Q: What does r2SCAN give for GeCSi10 (Cm) (+1.12% shear strain between [010] and [001])?
A: The energy relative to the unstrained structure is 0.417 meV atom⁻¹ and the shearing stress (τ) is 0.643 GPa.

Task: estimate the bond-order (force field) result for trigonal ZnCdTe$_2$ (P3m1, trigonal).
Answer: mean atomic volume 30.7 Å^3/atom

Q: What does AM05 give for rhombohedral ZrSi$_4$N$_5$ (R$\bar{3}$m, rhombohedral)?
A: The mean density of states in a window of roughly ±0.2 eV centred on E$_F$ is 0.235 states/eV per atom.

Q: What does SevenNet-l3i5 (machine-learned potential) give for rhombohedral Ti$_2$FeMnO$_6$ (R3, rhombohedral) (pressure: 3 GPa)?
A: The mean atomic volume is 10.8 Å^3/atom.

In the lab, GeTe (Fm-3m) shows a volume of 27.16 Å³/atom (diffraction).
Q: What does r2SCAN give for cubic GeTe (Fm-3m)?
A: The mean atomic volume is 26.6 Å^3/atom.

Q: What does EAM (force field) give for trigonal MoW$_2$ (P$\bar{3}$m1, trigonal) ((0001) in-plane biaxial strain of -1.5%) (remark: without LO-TO splitting)?
A: The highest phonon wavenumber at q = 0 (without LO–TO splitting) is 255 cm^-1.

Task: estimate the r2SCAN+rVV10 result for rhombohedral Al$_2$ZnP$_2$I$_2$ (R3m, rhombohedral) (pressure: 1 GPa).
Answer: mean density of states in a window of roughly ±0.4 eV centred on E$_F$ 0.321 states/eV per atom

Q: What does MACE-MPA-0 (machine-learned potential) give for ZrCrCu6 (Pmm2)?
A: The lowest Γ-point phonon frequency excluding acoustic modes (imaginary reported as negative) is 100.2 cm^-1.

Q: What does r2SCAN give for tetragonal RuTiSr$_2$O$_6$ (P4/mmm, tetragonal) ((100) in-plane biaxial strain of -2.4%)?
A: The c-axis length is 7.679 angstrom, the density is 5.970 g/cm3, the mean nearest-neighbour (NN) spacing is 2.078 angstrom, the minimum first-shell coordination distance d$_{min}$ of Ru is 1.914 angstrom, the maximum distance from Ru to its first-shell neighbors is 1.988 angstrom and the strain along the (100) plane normal is 1.369 %.

Q: What does PBE give for polar orthorhombic ZrO$_2$ (+1.6% strain along [001], no Poisson relaxation)?
A: The mean nearest-neighbour (NN) spacing is 2.081 angstrom, the minimum first-shell coordination distance d$_{min}$ of Zr is 2.050 angstrom and the maximum distance from Zr to its first-shell neighbors is 2.328 angstrom.

Task: estimate the SCAN result for trigonal Ge$_2$SbAsTe$_5$ (P3m1, trigonal) (under uniaxial strain of -2.4% in the [1$\bar{1}$00] direction) (remark: doubtful: the gap is so narrow that the bands may be crossed or inverted).
Answer: calculated lowest direct bandgap 0.106 eV

Task: estimate the optB86b-vdW result for AgMg2GaSe4 (Pmn21) (+1.2% biaxial strain in the (010) plane).
Answer: electron effective mass 0.14 mₑ

Q: What does PET-OMAD-S (machine-learned potential) give for trigonal Ga$_2$CS (P3m1, trigonal)?
A: The elastic tensor component C$_{44}$ is 36.35 GPa, the Poisson's ratio (Hill) is 0.242, the polycrystalline longitudinal elastic wave velocity v$_l$ is 5.833 km/s, the transverse sound velocity v$_t$ of the polycrystalline aggregate is 3.405 km/s and the θ$_D$ from elastic constants is 448.0 K.

Experiment gives unstrained AlMn3C (perovskite type, Pm-3m) an ordered moment of 1.25 μB (for Mn).
Q: What does revPBE give for cubic AlMn$_3$C (Pm$\bar{3}$m, cubic) (under uniaxial strain of -2.4% in the [110] direction)?
A: The mean density of states in a window of roughly ±0.2 eV centred on E$_F$ is 0.734 states/eV per atom, the spin polarization near E$_F$ is -41.70 % and the highest spin moment of any atom is 1.333 μB.

As measured, Hf0.5Zr0.5O2 (alloy, mixed orthorhombic/tetragonal) has a static permittivity of 36 (298 K, 10 nm ALD film, oxygen-rich (10 s ozone dose), 1 kHz, zero bias, small-signal capacitance).
Task: estimate the PBEsol result for HfZrO4 (Cmmm).
Answer: low-frequency dielectric constant 30.3

Task: estimate the PBE result for hexagonal TaSiC$_2$ (P6$_3$mc, hexagonal).
Answer: mean atomic volume 12.4 Å^3/atom

Q: What does PET-OMat-S (machine-learned potential) give for tetragonal Pt$_3$W (I4/mmm, tetragonal) ((001) in-plane biaxial strain of -0.75%) (remark: without LO-TO splitting)?
A: The highest phonon wavenumber at q = 0 (without LO–TO splitting) is 177 cm^-1.

Task: estimate the PBEsol result for trigonal SnGeSi$_2$O$_8$ (P3, trigonal) (remark: doubtful).
Answer: direction-averaged hole mass m$_h$ (harmonic mean) 2.981 mₑ

Task: estimate the r2SCAN+rVV10 result for tetragonal Al$_2$CuRh (P4/mmm, tetragonal).
Answer: mean density of states in a window of roughly ±0.2 eV centred on E$_F$ 0.281 states/eV per atom and average v$_F$ 7.380 10⁵ m/s

Experiment gives unstrained RbCl (Fm-3m) an electronic permittivity of 2.231 (at 589 nm, at sodium D line, not extrapolated to infinite wavelength).
Q: What does PBEsol give for CsCl-type RbCl (+3.6% strain along [110], no Poisson relaxation)?
A: The lowest Γ-point phonon frequency excluding acoustic modes (imaginary reported as negative) is 77.19 cm^-1 and the average ε$_∞$ is 2.700.

Task: estimate the MACE-MPA-0+D3(BJ) (machine-learned potential) result for hexagonal K$_3$Cl$_2$I (P$\bar{6}$m2, hexagonal) (remark: without LO-TO splitting).
Answer: highest phonon wavenumber at q = 0 (without LO–TO splitting) 199 cm^-1

Q: What does PBE give for Ca2AgPb (Amm2) (remark: without LO-TO splitting)?
A: The highest phonon wavenumber at q = 0 (without LO–TO splitting) is 177 cm^-1.

Task: estimate the HSE06@PBE result for Mg6SeSTe4 (P3).
Answer: calculated energy band gap 2.78 eV

Q: What does SevenNet-l3i5 (machine-learned potential) give for tetragonal YScN$_2$ (P4/mmm, tetragonal)?
A: The lowest Γ-point phonon frequency excluding acoustic modes (imaginary reported as negative) is 142.1 cm^-1.